Q: What does HSE06+D3 give for Ga8TeSe4S3 [P3m1]?
A: The lattice constant a is 3.737 Å, the lattice parameter c is 32.49 Å, the volumetric mass density is 4.636 g/cc, the nearest-neighbor distance averaged over all atoms is 2.429 Å, the minimum first-shell distance around S is 2.376 Å and the longest S bond length in the first coordination shell is 2.377 Å.

Q: What does HSE06 hybrid DFT give for HfSiO4 [Cmmm] (+2.4% biaxial strain parallel to (010))?
A: The lattice constant a is 6.447 Å, the lattice parameter b is 6.469 Å, the lattice parameter c is 3.016 Å, the volumetric mass density is 7.144 g/cc, the nearest-neighbor distance averaged over all atoms is 1.881 Å and the minimum first-shell distance around Hf is 2.069 Å.
In experiments on unstrained HfSiO4 (hafnon, zircon type, I41/amd), the density is 7 g/cm³.

Task: estimate the r2SCAN+D3(BJ) result for C4H5N3O2 [P1] (at 1 GPa).
Answer: lattice constant a 3.815 Å, lattice parameter b 5.561 Å, lattice parameter c 5.982 Å, volumetric mass density 1.720 g/cc, nearest-neighbor distance averaged over all atoms 1.170 Å and minimum first-shell distance around N 1.231 Å
Measurements on C4H5N3O2 (P1) find a = 3.898, b = 5.723, c = 6.267 Å (single crystal, 104.8 K, single-crystal X-ray diffraction, on the paper's own axes).

Task: estimate the r2SCAN meta-GGA result for Y6WO12 [R-3] (under 4 GPa pressure).
Answer: lattice constant a 9.691 Å, lattice parameter c 9.253 Å, volumetric mass density 6.019 g/cc, nearest-neighbor distance averaged over all atoms 2.084 Å, minimum first-shell distance around W 1.935 Å and longest W bond length in the first coordination shell 1.935 Å
Experimentally, Y6WO12 (Fm-3m) at ambient pressure has a density of 6000 kg/m³. Experimentally, Y6WO12 (R-3) at ambient pressure has a = 9.755, c = 9.313 Å (powder X-ray diffraction).